When LaIr2CdBi2 in P-4m2 is calculated with DFT-PBEsol, the bulk modulus B is 100 GPa.
When ordered Rb0.75Li0.25Br in C2/m, monoclinic is calculated with r²SCAN+rVV10, the bulk modulus B is 15 GPa.
When PbPtS in P213, cubic is calculated with DFT-r2SCAN, the bulk modulus B is 111 GPa.
We ran DFT-r2SCAN on Na2BiSbS4 in P21/m, monoclinic and found that its bulk modulus B is 38 GPa.
We ran r²SCAN+U on Ti2VO6 in Pmn21 and found that its bulk modulus B is 189 GPa.
When InSb3O6 in C2, monoclinic is calculated with r²SCAN+rVV10, the bulk modulus B is 63 GPa.
We ran DFT-r2SCAN on Cs4Mg3Br4Cl6 in Cmce, orthorhombic and found that its bulk modulus B is 17 GPa.
When Zn(OH)2·H2O in Cc is calculated with DFT-r2SCAN, the bulk modulus B is 49 GPa.
When NiAs-type PtSn in P63/mmc, hexagonal is calculated with DFT-r2SCAN, the bulk modulus B is 146 GPa.
When Be5GeAs2Se4 in P-4m2 is calculated with r²SCAN+rVV10, the bulk modulus B is 80 GPa.
When ThOs4As10P2 in C2/m is calculated with DFT-PBEsol, the bulk modulus B is 156 GPa.
When CdZnSeS in P3m1 is calculated with r²SCAN+rVV10, the bulk modulus B is 64 GPa.
When CuAsTe in Pnma, orthorhombic is calculated with DFT-r2SCAN, the bulk modulus B is 60 GPa.
When Sr8Bi4OF2 in I4/mmm is calculated with r²SCAN+rVV10, the bulk modulus B is 43 GPa.
We ran DFT-PBEsol on Mg3Ir4Al in Im-3m, cubic and found that its bulk modulus B is 181 GPa.
When YAlSi2O4N2 in C2/c is calculated with DFT-r2SCAN, the bulk modulus B is 186 GPa.
We ran r²SCAN+rVV10 on SnS2 in R-3m and found that its bulk modulus B is 36 GPa. Experiment gives SnS2 (berndtite, P-3m1) a bulk modulus of 29 GPa (single crystal, linear P-V fit to 5 GPa, static compression).
We ran DFT-r2SCAN on Ca5Mg12Al12 in I-43m, cubic and found that its bulk modulus B is 50 GPa.
We ran r²SCAN+rVV10 on AgCdSbSe4 in I-4, tetragonal and found that its bulk modulus B is 34 GPa.
We ran r²SCAN+rVV10 on NaHgAsS4 in I-4, tetragonal and found that its bulk modulus B is 27 GPa.
We ran DFT-r2SCAN on CoNiCu2 in P-6m2 and found that its bulk modulus B is 187 GPa.
We ran r²SCAN+rVV10 on B2 AgCd and found that its bulk modulus B is 96 GPa.
We ran DFT-r2SCAN on TlAgO2 in I4/mmm, tetragonal and found that its bulk modulus B is 64 GPa.
We ran r²SCAN+rVV10 on SbAsSe2S in P21/c and found that its bulk modulus B is 20 GPa.
When V2Mn5Co2Al3 in I4mm, tetragonal is calculated with DFT-r2SCAN, the bulk modulus B is 112 GPa.
When Lu2Zr4O11 in Cm is calculated with DFT-r2SCAN, the bulk modulus B is 210 GPa.
We ran r²SCAN+rVV10 on As2S3 (diarsenic trisulfide) in P21, monoclinic and found that its bulk modulus B is 15 GPa. In experiments on As2S3 (monoclinic alpha (orpiment), P21/c), the bulk modulus is 13.3 GPa (300 K, high-pressure powder XRD).
When Ti2CH2 in P-3m1 is calculated with r²SCAN+D4, the bulk modulus B is 196 GPa.
When MgPtSn in P63mc, hexagonal is calculated with DFT-r2SCAN, the bulk modulus B is 76 GPa.
We ran r²SCAN+rVV10 on InGeSiAs in Pmn21, orthorhombic and found that its bulk modulus B is 69 GPa.
When Rb2In2TeS3 in C2/c, monoclinic is calculated with r²SCAN+rVV10, the bulk modulus B is 22 GPa.
We ran DFT-r2SCAN on Li5Al4 in P-3m1, trigonal and found that its bulk modulus B is 43 GPa.